Simulation summary

Formula	Space group	Case	Theory	Result	experiment
tetragonal AgMoF6	P4_2/mcm	-	r2SCAN+U	mass per unit volume 4.60 g/cm³; E_compound − E_competing phases -43 meV/atom	-
rhombohedral RbSbF6	R-3	-	DFT (PBE)	magnetic moment 0.00 μB/atom	-
rhombohedral Ag4Zr3O8	R-3m	-	DFT (PBE)	magnetic moment 0.00 μB/atom	-
CsSnI3	R-3c	-	r2SCAN+rVV10	volume per atom 46.1 Å3/atom	CsSnI3 (Pnma): volume 43.59 Å³/atom (300 K, diffraction)
RhO(OH)	R3m	-	DFT (r2SCAN)	calculated band gap 1.54 eV	-
cubic ScRh2Al	Fm-3m	-	DFT (r2SCAN)	modulus of elasticity in shear 95.8 GPa; tensile modulus 244 GPa	-
NaBiF6	R-3	-	hybrid DFT (HSE06)	calculated lowest direct bandgap 5.34 eV	-
NiMn2GeO6	R3	-	r2SCAN+rVV10	magnetic moment 0.40 μB/atom	-
rhombohedral Cu2ReO3(CN)3	R3	-	DFT (r2SCAN)	volume per atom 17.6 Å3/atom	-
orthorhombic MnCoB	Pmma	-	DFT (r2SCAN)	magnetic moment 1.32 μB/atom	-
RhPdPt2	P4/mmm	-	DFT (PBE)	mass per unit volume 16.45 g/cm³; E_compound − E_competing phases 30 meV/atom; E_coh per atom 5.12 eV per atom; total DOS at the Fermi energy 1.99 per eV per atom	-
cubic Ba2CrOsO6	Fm-3m	transition: Curie	r2SCAN linear response, Monte Carlo	Curie point from linear-response theory 566 K	-
hexagonal MoCl3	P-62m	-	r2SCAN+rVV10	formation energy -1.25 eV per atom	MoCl3 (phase not stated): formation enthalpy -92.5 kcal/mol (298 K)
Cs2NaFeCl6 double perovskite	Fm-3m	-	DFT (PBE)	calculated lowest direct bandgap 0.87 eV	optical gap 2.1 eV (roughly, at room temperature, by optical absorption and photoluminescence, on a single crystal)
tetragonal Na8LiTe	P4/nmm	non-spin-polarized	DFT (PBE)	mass per unit volume 1.54 g/cm³; E_coh per atom 1.55 eV per atom; total DOS at the Fermi energy 0.35 per eV per atom	-
Ag3Ni2F7	Amm2	start: HSE06	G0W0@HSE06	HSE06+G0W0 band gap 4.70 eV; smallest same-spin direct gap from G0W0 on top of HSE06 4.76 eV; spin splitting of the conduction band edge (HSE06+G0W0) 0.00 eV; energy separation between spin-up and spin-down valence band maxima from one-shot GW on HSE06 0.00 eV	-
tetragonal CsV2S2F	P4/mmm	-	DFT (r2SCAN)	current spin polarization along the optimal direction 0.0 %; maximal altermagnetic spin-splitting energy 0.00 eV; average altermagnetic (AM) splitting of opposite-spin bands 0.000 eV; energy of the lowest non-altermagnetic order relative to the lowest altermagnetic order -0.3 meV per magnetic atom	-
tetragonal Th2SnN2Br	P4/nmm	non-spin-polarized	DFT (r2SCAN)	bulk modulus B0 46 GPa	-
monoclinic KAgF4	C2/m	-	DFT (r2SCAN)	magnetic moment 0.00 μB/atom	-
rutile MoO2	-	-	r2SCAN+U	volume per atom 11.6 Å3/atom	volume 11.02 Å³/atom (diffraction)
SrPtBi	Pnma	-	DFT (PBE)	calculated band gap 0.00 eV	-
BiHgOS	C2/m	-	r2SCAN+D4	mass per unit volume 9.04 g/cm³; E_compound − E_competing phases 14 meV/atom	-
tetragonal ZrSiTe	P4/nmm	-	optB86b-vdW	mass per unit volume 6.34 g/cm³; total DOS at the Fermi energy 0.13 per eV per atom	density 6.309 g/cm³ (tetragonal, X-ray density from lattice parameters)
tetragonal LiNi4O4F	I4/mmm	-	r2SCAN+U	volume per atom 9.0 Å3/atom	-